Computed values

At the r²SCAN level, Hg2Mg4Se5Te (P3m1, trigonal) shows a volume per atom of 28.3 A^3/atom.

At the LDA level, MnO (R-3m, rhombohedral) shows a maximum spin magnetic moment on a single atom of 4.225 μ_B. As measured, it has an ordered moment of 4.7 μB (NaCl type, rhombohedrally distorted, for Mn).

At the HSE06@PBE level, a free-standing 2D crystal of Mo3S5Te (+2% biaxial strain in its plane) (remark: doubtful) shows a VBM depth below vacuum of 5.39 eV.

At the r²SCAN level, AlCCr2 MAX phase (P6_3/mmc, hexagonal) shows a DOS near EF (about ±0.2 eV) of 0.726 states/eV per atom.

According to HSEsol, a free-standing 2D crystal of MgO2Sn (+1.5% uniaxial strain along a shortest lattice vector) has a calculated smallest valence-to-conduction band gap at the same k-point of 3.939 eV.

According to PBEsol, Mo2HfTiO8 (Immm) has a DOS near EF (about ±0.4 eV) of 0.459 states/eV per atom, a spin polarization near the Fermi level of 62.18 % and a maximum spin magnetic moment on a single atom of 1.536 μ_B.

According to PBEsol, O6Pb2SbSc (P4/mmm, tetragonal) (-3% uniaxial strain along [110], other dimensions held) has a reciprocal of the direction-averaged inverse hole effective mass of 0.492 m₀, a strain energy of 12.65 meV atom⁻¹ and a σ (uniaxial, tension positive) of -10.23 GPa.

At the PBEsol level, AlAs shows a static εr of 11.6. When it is measured, the static permittivity is 10.1 (zincblende, 298 K).

According to GFN1-xTB (tight binding), GeSn (P6_3mc, hexagonal) has a C44 of 19.32 GPa.

According to revPBE, CdSn3O4 (Pm-3m) has a volume per atom of 16.3 A^3/atom.

According to PBE, Fe2MnSi (Fm-3m, cubic) has a volume per atom of 11.0 A^3/atom. As measured, it has a volume of 10.92 Å³/atom (diffraction).

According to PBEsol, AsZr (Fm-3m, cubic) has a D_calc of 6.999 g/cm³, a mean nearest-neighbour distance of 2.701 Å, a lattice parameter a of 5.402 Å and an average As-site bond length (6 nearest neighbors) of 2.701 Å. In the lab, it shows a = 5.434 Å (B1).

According to PBEsol, Cl3MgZr (Cmcm, orthorhombic) (remark: doubtful: a missing or small moment may come from starting with too little spin, or none) has a DOS near EF (about ±0.2 eV) of 0.906 states/eV per atom.

According to PBE, Ba2NaReO6 (Fm-3m) has a D_calc of 6.504 g/cm³, a mean nearest-neighbour distance of 2.151 Å, a lattice parameter a of 8.398 Å and an average Na-site bond length (6 nearest neighbors) of 2.306 Å. Experimentally, Ba2NaReO6 (Fm-3m) has a = 8.297 Å (single crystal, single-crystal diffraction).

At the RPBE level, InTe (C2/m, monoclinic) (remark: doubtful: it includes the strain energy of another functional's geometry) shows a relative total energy (R3m phase taken as zero) of 79.23 meV atom⁻¹.

According to PW91, Au3K3Sb2 (R-3m, rhombohedral) (-1.5% uniaxial strain along [0001]) has a calculated smallest valence-to-conduction band gap at the same k-point of 1.103 eV.

At the r²SCAN level, AlMn3 (I4/mmm, tetragonal) shows a net magnetic moment μ of 0.44 Bohr magnetons per atom.

At the SevenNet-l3i5 (machine-learned potential) level, CsCl-type NiTi shows a volume per atom of 13.5 A^3/atom. In experiments on NiTi (P21/m), the volume is 13.68 Å³/atom (diffraction).

According to PBEsol, Ag4CsI6Rb (Amm2, orthorhombic) (+2.4% uniaxial strain along [010]) has a longest I–neighbour distance in the first coordination sphere of 2.923 Å and an average transverse strain of -0.826 %.

At the r²SCAN level, Al6N5P (P3m1, trigonal) (+1% biaxial strain in the (0001) plane) shows a calculated band gap of 0.00 eV.

According to MACE-MPA-0 (machine-learned potential), AlBa2NbO6 (P4/mmm, tetragonal) (on the lattice of Pb2AlNbO6) has a C44 of 114.1 GPa.

At the PBE level, Al8Cu2PtRu (C222, orthorhombic) (-0.75% biaxial strain in the (001) plane) shows a calculated band gap of 0.00 eV.

At the HSE06 level, BaO3V (Pm-3m, cubic) shows a net magnetic moment μ of 0.20 Bohr magnetons per atom.

According to PET-OMat-S (machine-learned potential), CuGd2O4 (I4/mmm, tetragonal) (-1% uniaxial strain along [001]) has a volume per atom of 12.9 A^3/atom. Experiment gives unstrained CuGd2O4 (I4/mmm) a volume of 12.85 Å³/atom (diffraction).

At the MS2 level, GeIrNiSi (Pmc2_1, orthorhombic) (+3.6% uniaxial strain along [001]) shows a DOS near EF (about ±0.2 eV) of 0.374 states/eV per atom.

According to PBEsol, Ge6Se7Sn2Te (Pm, monoclinic) (+3% biaxial strain in the (001) plane, other dimensions held) has a strain energy of 14.80 meV atom⁻¹ and an average in-plane normal stress (+ tensile, − compressive) of 2.941 GPa.

According to GFN1-xTB (tight binding), face-centered cubic Ti has a bulk modulus B0 of 153 GPa. When Ti (α (hcp), P63/mmc) is measured, the bulk modulus is 105.1 GPa.

At the PBEsol level, 24R-SiC (R3m) (-1.5% biaxial strain in the (0001) plane, other dimensions held) shows a reciprocal of the direction-averaged inverse hole effective mass of 0.725 m₀, a strain energy of 9.229 meV atom⁻¹ and an average in-plane normal stress (+ tensile, − compressive) of -9.740 GPa. In the lab, unstrained SiC (α, P63mc) shows a hole mass of 1 m_e (weighted average).

According to LDA, Mo3ReS8 (Pmm2, orthorhombic) (+1.6% biaxial strain in the (010) plane, other dimensions held) has a DOS near EF (about ±0.4 eV) of 0.339 states/eV per atom.

At the PBEsol level, Au6Cs4S5 (P31m, trigonal) (-1% uniaxial strain along [11-20]) shows a strain energy of 0.107 meV atom⁻¹ and a σ (uniaxial, tension positive) of -0.098 GPa.

At the r²SCAN level, Co2RuSi6 (P-3m1, trigonal) (+2% biaxial strain in the (11-20) plane) (remark: doubtful) shows a strain energy of 9.210 meV atom⁻¹.

At the MACE-MPA-0 (machine-learned potential) level, LiBaP (P-62m) (+2.4% biaxial strain in the (0001) plane) shows a lowest optical-branch frequency at the BZ center (negative for an imaginary mode) of 44.57 cm⁻¹.